DFT results

Si5Ge3 (space group P-43m) by GGA-PBEsol -> theoretical lowest direct band-gap energy E_dir 0.388 eV
ZnTlGaO4 (space group R3m) by HSE03 -> theoretical lowest direct band-gap energy E_dir 1.556 eV
GaN by GGA-PBEsol -> theoretical lowest direct band-gap energy E_dir 1.674 eV; vs measured: band gap 3.4 eV (wurtzite, optical)
ordered ZnCl1.5Br0.5 (space group P-6m2) by GW (G0W0 from PBE) -> theoretical lowest direct band-gap energy E_dir 2.845 eV
ordered ZnSe0.25Te0.75 (space group I-42m) by GLLB-SC -> theoretical lowest direct band-gap energy E_dir 1.925 eV
Na5LiS6 (space group Amm2), -0.75% biaxial strain in the (001) plane by HSE06@PBE -> theoretical lowest direct band-gap energy E_dir 2.729 eV
Ba2TiPbO6 (space group Fm-3m), -2.4% biaxial strain in the (001) plane by GGA-PBEsol -> theoretical lowest direct band-gap energy E_dir 1.860 eV
BiPF10 (space group P-1), +2% biaxial strain in the (010) plane by HSE06@PBE -> theoretical lowest direct band-gap energy E_dir 3.930 eV
CuAu-ordered GaAs0.5Sb0.5 by HSE -> theoretical lowest direct band-gap energy E_dir 0.457 eV; vs measured: GaAs0.5Sb0.5 (alloy, F-43m): band gap 0.81 eV
lithium niobate-type ZnGeO3 by PBEsol+U -> theoretical lowest direct band-gap energy E_dir 1.963 eV
Ba3AlAs3 (space group Cmce) by HSE06@PBE -> theoretical lowest direct band-gap energy E_dir 1.307 eV
LiMgF3 (space group Pm-3m) by GGA-PBEsol -> theoretical lowest direct band-gap energy E_dir 6.359 eV
TiGeO4 (space group P-421m), -2.25% biaxial strain in the (001) plane, other dimensions held by revTPSS -> theoretical lowest direct band-gap energy E_dir 1.691 eV
CdSn3O4 (space group P4mm) by HSE06@PBE -> theoretical lowest direct band-gap energy E_dir 1.807 eV
monoclinic ZrO2 (space group P21/c), -1.5% biaxial strain in the (010) plane by WC -> theoretical lowest direct band-gap energy E_dir 3.799 eV; vs measured: unstrained ZrO2 (monoclinic, P21/c): smallest direct gap 5.3 eV (electron energy loss spectroscopy)
Sn2S3Se (space group Ima2), +2% biaxial strain in the (001) plane by HSE06@PBE -> theoretical lowest direct band-gap energy E_dir 1.404 eV